Calculated properties

HfMoSi (#62) by DFT-r2SCAN -> D(E) averaged from about 0.4 eV below to about 0.4 eV above E_F 0.395 states/eV per atom
Cu4In7Sn (#215), using the Au4In7Sn cell parameters by DFT (LDA) -> D(E) averaged from about 0.4 eV below to about 0.4 eV above E_F 0.379 states/eV per atom
CuO, free-standing 2D crystal, using the SnO cell parameters by DFT-PBE -> D(E) averaged from about 0.4 eV below to about 0.4 eV above E_F 0.427 states/eV per atom
W3Mo5N8 (#187), biaxially strained by -0.75% in the (0001) plane by DFT-r2SCAN -> D(E) averaged from about 0.4 eV below to about 0.4 eV above E_F 0.360 states/eV per atom, strain energy 2.946 meV per atom, mean in-plane stress (negative in compression) -5.909 GPa
HfTi5N6 (P2/m), -1.2% biaxial strain in the (001) plane by DFT-PBEsol -> D(E) averaged from about 0.4 eV below to about 0.4 eV above E_F 0.386 states/eV per atom, strain energy 4.979 meV per atom, mean in-plane stress (negative in compression) -6.765 GPa
Mo3ReTe8 (#25) by optB88-vdW -> D(E) averaged from about 0.4 eV below to about 0.4 eV above E_F 0.274 states/eV per atom
LiAg3Rh2O6 (#12), +1.5% uniaxial deformation along [001] by DFT-PBE -> D(E) averaged from about 0.4 eV below to about 0.4 eV above E_F 0.488 states/eV per atom, spin polarisation near the Fermi level -41.45 %, largest local spin magnetic moment μ_spin 0.560 μB, strain energy 1.150 meV per atom, tension-positive uniaxial stress 2.075 GPa
Ag9InSbBi (#156) by PW91 -> D(E) averaged from about 0.4 eV below to about 0.4 eV above E_F 0.309 states/eV per atom
β-Ag2Te (#14) by revPBE (remark: doubtful) -> D(E) averaged from about 0.4 eV below to about 0.4 eV above E_F 0.070 states/eV per atom
Si2GeSn (#8), -0.5% uniaxial deformation along [100] by DFT (LDA) -> D(E) averaged from about 0.4 eV below to about 0.4 eV above E_F 0.113 states/eV per atom
SnSi2 (#8), using the GeSi2 cell parameters by DFT-PBEsol (remark: doubtful) -> D(E) averaged from about 0.4 eV below to about 0.4 eV above E_F 0.099 states/eV per atom
HfCo6Ge6 (#191), biaxially strained by -2.4% in the (0001) plane by DFT-PBE -> D(E) averaged from about 0.4 eV below to about 0.4 eV above E_F 0.653 states/eV per atom
Lu4PdCd (#216), using the Lu4NiCd cell parameters by BLYP -> D(E) averaged from about 0.4 eV below to about 0.4 eV above E_F 0.815 states/eV per atom
B6N5Sb (#8) by rev-vdW-DF2 -> D(E) averaged from about 0.4 eV below to about 0.4 eV above E_F 0.078 states/eV per atom
HfTi2VO8 (#65) by DFT (LDA) (remark: doubtful) -> D(E) averaged from about 0.4 eV below to about 0.4 eV above E_F 0.294 states/eV per atom, spin polarisation near the Fermi level 77.16 %
Mn2PtPd (Pmmm) by DFT-PBEsol -> D(E) averaged from about 0.4 eV below to about 0.4 eV above E_F 0.471 states/eV per atom, largest local spin magnetic moment μ_spin 4.066 μB [experiment: Mn2PtPd (L1_0 (CuAu-I type), Pt/Pd disordered, P4/mmm): ordered moment = 4.093 μB (for Mn, 296 K, neutron powder diffraction)]
V4AlC3 MAX phase (P63/mmc) by DFT-PBEsol -> D(E) averaged from about 0.4 eV below to about 0.4 eV above E_F 0.389 states/eV per atom
Zr2TaCo2Si3 (#36), +1.6% biaxial strain parallel to (001), zero out-of-plane strain by PW91 -> D(E) averaged from about 0.4 eV below to about 0.4 eV above E_F 0.663 states/eV per atom
TaV3O8 (#65), biaxially strained by -1.6% in the (100) plane by DFT-PBEsol (remark: doubtful: the average over energy may be far from the value at the Fermi level itself, and can even change the other way) -> D(E) averaged from about 0.4 eV below to about 0.4 eV above E_F 0.408 states/eV per atom, spin polarisation near the Fermi level 78.45 %
Zr5HfCN5 (#156), uniaxial ε_[1-100] = +3%, ε_⊥ = 0 by DFT-PBEsol -> D(E) averaged from about 0.4 eV below to about 0.4 eV above E_F 0.303 states/eV per atom, strain energy 14.52 meV per atom, tension-positive uniaxial stress 13.09 GPa
Nb4CN3 (P-3m1) by DFT (LDA) -> D(E) averaged from about 0.4 eV below to about 0.4 eV above E_F 0.382 states/eV per atom, E − E(P-6m2 ordering) -56.43 meV per atom
WReS2Te2 (Pm) by DFT-PBEsol -> D(E) averaged from about 0.4 eV below to about 0.4 eV above E_F 0.205 states/eV per atom
CoCu5Sn6 (#148), biaxially strained by +3% in the (0001) plane by DFT-PBE -> D(E) averaged from about 0.4 eV below to about 0.4 eV above E_F 0.518 states/eV per atom, strain energy 14.20 meV per atom, mean in-plane stress (negative in compression) 4.171 GPa
Co2Ni6Si3Ge (#156), pressurized to 15 GPa by rSCAN -> D(E) averaged from about 0.4 eV below to about 0.4 eV above E_F 0.565 states/eV per atom